Formula & Symmetry & Case & Theory & Remark & Volume [Å³/atom] & experiment \\
\hline
CuHg$_{2}$ScSe$_{4}$ & Cm & - & r2SCAN & - & 26.7 & - \\
C$_{12}$F$_{8}$N$_{4}$S$_{2}$ & C2/m & at 4.5 GPa & MACE-MPA-0+D3(BJ) (machine-learned potential) & - & 11.2 & - \\
Ca$_{2}$H$_{4}$Pd & I4/mmm & - & r2SCAN & - & 12.4 & - \\
CGe$_{2}$Si$_{2}$ & Imm2 & at 8 GPa & MACE-MPA-0 (machine-learned potential) & doubtful: it relaxed to a cell whose proportions differ from the given one's by over 8% & 15.8 & - \\
FeNbRu$_{2}$ & P4/mmm & - & rVV10 & - & 15.0 & - \\
Sr4N2FI & R-3m & - & PBEsol & - & 22.2 & - \\
Cu$_{2}$S$_{4}$SnZn & I-4 & - & PBEsol & - & 19.4 & volume = 20.02 Å³/atom (293 K, diffraction) \\
Zn2GaMg & Pmma & - & HSE06 & - & 17.1 & - \\
MnNi10 & C2/m & +3.6% uniaxial strain along [010] & PBEsol & - & 10.7 & - \\
NbCrW & P-4m2 & - & r2SCAN & - & 15.6 & - \\
Al$_{2}$As$_{3}$B$_{4}$PSb$_{2}$ & Cm & +3% uniaxial strain along [010] & r2SCAN & - & 18.2 & - \\
MgCd6S7 & R3m & -0.75% biaxial strain in the (0001) plane & PET-OMat-S (machine-learned potential) & - & 25.5 & - \\